Task: estimate the DFT-HSE06 result for SiO₂ (silica) (space group P2).
Answer: calculated band gap Eg 7.62 eV
In experiments on SiO2 (quartz, P3121), the band gap is 9.0 eV (approximate).

Task: estimate the DFT-HSE06 result for AuS₂Tl (space group Cmcm).
Answer: calculated band gap Eg 0.90 eV

Q: What does r²SCAN+rVV10 give for Mg₂Se₅Ti₂ (space group C2/c)?
A: The largest atom-resolved magnetic moment is 0.67 Bohr magnetons, the magnetic polarization J is 0.00 T and the energy of the lowest non-ferromagnetic order relative to the ferromagnetic state is -9 meV per magnetic atom.

Q: What does r²SCAN fit to orders give for Cr₄CuS₈V (space group F4̄3m) (transition: Curie)?
A: The mean-field TC from exchange constants fitted to the energies of magnetic configurations is 340 K, the Weiss temperature θ from a fit to spin-configuration energies is 299 K, the spin-wave bandwidth from exchange constants fitted to magnetic orderings is 136 meV and the Dsw (energy-mapping method) is 163 meV Å².

Task: estimate the DFT-r2SCAN result for Be₂Fe (space group Fd3̄m).
Answer: largest atom-resolved magnetic moment 2.44 Bohr magnetons, magnetic polarization J 0.98 T, abs(P(EF)) 36 % and energy of the lowest non-ferromagnetic order relative to the ferromagnetic state 109 meV per magnetic atom
Experimentally, Be2Fe (P63/mmc) has a saturation moment per atom of 0.65 μB (magnetization).

Task: estimate the DFT-r2SCAN result for GeRu₃Sc (space group Fm3̄m).
Answer: largest atom-resolved magnetic moment 1.17 Bohr magnetons, magnetic polarization J 0.05 T, abs(P(EF)) 15 % and energy of the lowest non-ferromagnetic order relative to the ferromagnetic state 13 meV per magnetic atom

Task: estimate the DFT-r2SCAN result for Cu₂IrO₅Sr₂ (space group C2/c) (remark: the magnetic order is undecided).
Answer: largest atom-resolved magnetic moment 0.42 Bohr magnetons, magnetic polarization J 0.08 T, abs(P(EF)) 100 % and energy of the lowest non-ferromagnetic order relative to the ferromagnetic state 0.0 meV per magnetic atom

Task: estimate the DFT-r2SCAN result for Ca₃GaLaSb₄ (space group P1̄).
Answer: volume per atom 31.4 Å^3/atom

Task: estimate the r²SCAN+U result for Mo₃O₅ (space group C2/m).
Answer: magnetic moment 0.00 μB per atom

Q: What does r²SCAN+rVV10 give for Cs₂Mg₃Te₄ (space group Ibam)?
A: The modulus of elasticity in shear is 12 GPa and the tensile modulus is 29 GPa.

Task: estimate the r²SCAN+rVV10 result for Ag₄NiTe₄ (space group R3̄).
Answer: volume per atom 22.6 Å^3/atom

Task: estimate the DFT-r2SCAN result for Pt₄Si (space group Cmmm).
Answer: volume per atom 15.4 Å^3/atom